Within SevenNet-l3i5 (machine-learned potential), MgZr2Pt9 (P4/mmm) is found to have a formation energy from the elements of -0.90 eV/atom.
monoclinic Sr₂SOCl₂ (C2, monoclinic) was studied in RPA@r2SCAN, where its formation energy from the elements equals -2.40 eV/atom.
tetragonal MoIrCo₆ (P4/mmm, tetragonal) was studied in OFR2, where its net magnetization equals 0.70 μB per atom.
Within MACE-MPA-0 (machine-learned potential), tetragonal BaSr₂CdSb₂O (I4mm, tetragonal) is found to have an atomic volume of 30.8 Å^3/atom.
Ba3RhC3N3 (P63/m) (-1.6% uniaxial strain along [11-20]) was studied in r²SCAN, where its cell parameter along the c axis equals 5.820 Å, its density ρ equals 4.582 g/cc, its average distance from each atom to its closest neighbor equals 1.751 Å, its distance from barium to the closest atom in its first coordination shell equals 2.729 Å, its longest Ba bond length in the first coordination shell equals 3.668 Å and its average transverse strain equals 0.524 %. In experiments on unstrained Ba3RhC3N3 (P63/m), a = 9.233, c = 5.816 Å (293 K, synchrotron powder diffraction).
rhombohedral LaF₂I (R-3m, rhombohedral) (+1.5% biaxial strain parallel to (0001)) was studied in rev-vdW-DF2, where its atomic volume equals 22.8 Å^3/atom.
Within rVV10, orthorhombic V₃ReS₆Se₂ (Imm2, orthorhombic) (constrained to the Ta₃ReS₆Se₂ lattice) is found to have a density of states within about 0.4 eV of the Fermi energy of 0.312 states/eV per atom, a spin polarisation of the electronic states near the Fermi level of -32.33 % and a maximum spin magnetic moment on a single atom of 0.883 μB.
trigonal MoTi₂SnS₈ (P3m1, trigonal) was studied in rVV10, where its formation energy from the elements equals -0.97 eV/atom.
Within LDA, Al4NP2As (Pmm2) is found to have a formation energy from the elements of -0.73 eV/atom.
rhombohedral LiNdSe₂ (R-3m, rhombohedral) was studied in r²SCAN (remark: without LO-TO splitting), where its highest optical phonon frequency at Γ equals 238 1/cm.
Within GGA-PBEsol, cubic Co₅NiS₈ (F-43m, cubic) is found to have a density of states within about 0.4 eV of the Fermi energy of 0.582 states/eV per atom.
Within GGA-PBEsol, rhombohedral W₃Ti₂Si₂C₇ (R3m, rhombohedral) (-2% [0001] uniaxial strain) is found to have a computed E_g of 0.00 eV.
Within r²SCAN, YSi2 (P6/mmm) (-2% uniaxial strain along [0001]) is found to have an atomic volume of 18.9 Å^3/atom. When unstrained YSi2 (P6/mmm) is measured, the volume is 17.71 Å³/atom (diffraction).
AgGaSe2 (Ibam) was studied in r²SCAN, where its density ρ equals 5.791 g/cc, its average distance from each atom to its closest neighbor equals 2.530 Å, its a equals 6.438 Å, its lattice parameter b equals 9.875 Å, its cell parameter along the c axis equals 6.054 Å and its average distance from the Ga site to its 4 nearest neighbors equals 2.438 Å. In the lab, AgGaSe2 (chalcopyrite, I-42d) shows a density of 5.84 g/cm³ (X-ray).
Within LDA, orthorhombic Ir₃CuZn₄ (Cmcm, orthorhombic) is found to have a density of states within about 0.4 eV of the Fermi energy of 0.433 states/eV per atom.
TiMnCoSn (F-43m) was studied in GGA-PBEsol, where its elastic stiffness coefficient c44 equals 107.4 GPa, its Poisson's ratio (Hill) equals 0.275, its longitudinal sound speed in the polycrystalline material equals 6.245 km s⁻¹, its polycrystalline shear wave velocity equals 3.478 km s⁻¹ and its Debye temperature from elastic wave velocities equals 485.0 K.
trigonal CdGeTeO₆ (P312, trigonal) was studied in r²SCAN, where its atomic volume equals 12.0 Å^3/atom.
trigonal In₆N₄PAs (P3m1, trigonal) (-1% biaxial strain parallel to (0001)) was studied in mBEEF (remark: doubtful), where its strain energy equals 2.245 meV atom⁻¹.
Within HSE06+BSE, tetragonal Rb₂CaCl₂Br₂ (I4/mmm, tetragonal) is found to have a binding energy of the lowest zero-momentum exciton of 0.903 eV, a photon energy of the first optically allowed exciton resonance of 4.940 eV and a refractive index at λ = 589 nm from the Bethe–Salpeter equation of 1.819.
hexagonal MoSe₂ (P-6m2, hexagonal) (at a pressure of 1.5 GPa) was studied in HSE06+D3, where its lowest photon energy hν with α ≥ 10 μm⁻¹ equals 2.171 eV, its reflectance at 589 nm equals 37.88 %, its real part of the complex refractive index at 589 nm equals 4.186, its Im(ñ) at 589 nm equals 0.247, its real part of the complex refractive index at 193 nm equals 2.189 and its Im(ñ) at 193 nm equals 2.311. Experiment gives MoSe2 (2H, P63/mmc) at ambient pressure a refractive index of 4.93 (at 590 nm, Kramers-Kronig reflectivity).
Within r2SCAN+D3(BJ), triclinic C₈H₂₆Ga₂N₄ (P-1, triclinic) (remark: doubtful: the cell isn't fully relaxed) is found to have an atomic volume of 8.3 Å^3/atom. Experiment gives it a volume of 9.65 Å³/atom (213 K, diffraction).
monoclinic ordered Sc₂MnFeSi₁.₅Ge₀.₅ (Pm, monoclinic) (+1.5% biaxial strain parallel to (010)) was studied in HSE12, where its density of states within about 0.4 eV of the Fermi energy equals 0.253 states/eV per atom, its spin polarisation of the electronic states near the Fermi level equals -47.69 % and its maximum spin magnetic moment on a single atom equals 4.064 μB.
Hf2B3C (Imm2) (-2% uniaxial strain along [010]) was studied in r²SCAN, where its a equals 3.062 Å, its lattice parameter b equals 7.020 Å, its cell parameter along the c axis equals 5.286 Å, its density ρ equals 11.73 g/cc, its average distance from each atom to its closest neighbor equals 1.982 Å and its distance from boron to the closest atom in its first coordination shell equals 1.698 Å.
orthorhombic Co₅Al₂In (Cmmm, orthorhombic) was studied in r²SCAN, where its net magnetization equals 0.76 μB per atom.
trigonal MnFe₃Al₂ (P-3m1, trigonal) was studied in SevenNet-l3i5 (machine-learned potential), where its G_H equals 74.36 GPa, its Hill-averaged Young's modulus equals 195.2 GPa, its elastic stiffness coefficient c11 equals 308.7 GPa, its elastic stiffness coefficient c12 equals 119.3 GPa, its elastic stiffness coefficient c13 equals 100.2 GPa and its elastic stiffness coefficient c33 equals 308.9 GPa.
Within SevenNet-0 (machine-learned potential), Fe2Ni3Cu (P4/mmm) is found to have a lowest zone-center optical phonon frequency (negative if imaginary) of 70.00 1/cm.
delta-HfN was studied in r2SCAN+SOC, where its atomic volume equals 11.5 Å^3/atom. As measured, it has a volume of 11.53 Å³/atom (diffraction).
trigonal ordered SnReSe₂.₅Te₁.₅ (P3m1, trigonal) (at a pressure of 6 GPa) was studied in r2SCAN+rVV10, where its (V − V_0)/V_0 equals -10.30 %.
rhombohedral Pd₂AuSn₄ (R-3m, rhombohedral) (at a pressure of 2.5 GPa) was studied in PET-OMat-S (machine-learned potential), where its atomic volume equals 22.0 Å^3/atom.
Within WC, tetragonal Ir₂CoPt (P4mm, tetragonal) (uudd state) is found to have a net magnetization of 0.00 μB per atom.
Within GGA-PBEsol, D019 MoCo3 (P63/mmc) is found to have a density of states within about 0.2 eV of the Fermi energy of 0.834 states/eV per atom, a spin polarisation of the electronic states near the Fermi level of 0.35 % and a maximum spin magnetic moment on a single atom of 0.315 μB.
cubic LuWF₆ (Fm-3m, cubic) was studied in r²SCAN, where its density of states within about 0.2 eV of the Fermi energy equals 1.743 states/eV per atom, its elastic stiffness coefficient c11 equals 250.4 GPa, its elastic stiffness coefficient c12 equals 22.46 GPa and its elastic stiffness coefficient c44 equals -1.80 GPa.